First-principles data

When RbLiHfTe3 [Pnma, orthorhombic] is calculated with r²SCAN, the electronic dielectric constant is 6.94, the min. optical phonon freq. is 12 cm-1, the frequency of the highest optical mode at the Γ point (LO–TO splitting included) is 360 cm-1, the highest principal index of refraction is 3.04 and the largest principal Born effective charge of Hf is 7.56 e.
We ran r²SCAN on Sc8B2C3 [R-3m, rhombohedral] and found that its degree of current spin polarization (negative when minority-spin dominated) is 9 %, its ħω_p (minimum over directions) is 0.47 eV, its ħω_p (largest principal component) is 2.97 eV, its ρ0λ is 24.5 10⁻¹⁶ Ω m², its resistivity times electron mean free path along the axis where the product is smallest is 16.6 10⁻¹⁶ Ω m² and its product of bulk resistivity and mean free path along the least favourable axis is 495.5 10⁻¹⁶ Ω m².
When Mg4SbBr5 [C2/m, monoclinic] is calculated with r2SCAN+rVV10, the mean atomic volume is 26.7 Å^3/atom.
When V6OsPd [Pm-3, cubic] is calculated with r²SCAN, the magnetic moment per atom is 0.00 Bohr magnetons per atom.
We ran r2SCAN+rVV10 on La4Sb3 [I-43d] and found that its Vzz(La) is -5.41 10²¹ V/m², its La quadrupolar asymmetry parameter ηQ is 0.00 and its position of the highest-frequency ¹³⁹La NQR line is 5.78 MHz.
We ran PBE on MgPdAl [Pnma, orthorhombic] (wavelength: 633, thickness: 10) and found that its chroma C* is 17, its flat-surface solar absorptance is 27 %, its T_vis (daylight, 10 nm thick film) is 38 %, its energy width of the hyperbolic regime is 0.00 eV and its polarization-dependent reflectance difference (633 nm) is 4 points.
We ran r2SCAN+rVV10 on BaBiSb [P2_1/m, monoclinic] and found that its formation energy is -0.86 eV/atom.
When CaAu2 [Imma, orthorhombic] is calculated with r2SCAN+rVV10, the mean atomic volume is 21.9 Å^3/atom. Experimentally, it has a volume of 21.88 Å³/atom (diffraction).
We ran r2SCAN+rVV10 on Cs2CrSnCl6 [P4/mmm] (remark: the magnetic order is undecided) and found that its magnetic moment per atom is 0.00 Bohr magnetons per atom.
We ran LDA on Pd2GaSb [P-6m2, hexagonal] and found that its mean atomic volume is 17.8 Å^3/atom.
When NaSnP [P6_3mc, hexagonal] is calculated with rev-vdW-DF2, the density ρ is 3.74 g/cm^3.
When GeI2 [R-3m, rhombohedral] is calculated with HSE06, the theoretical band gap is 2.62 eV. Experimentally, GeI2 (P-3m1) has a band gap of 2.59 eV (optical measurement).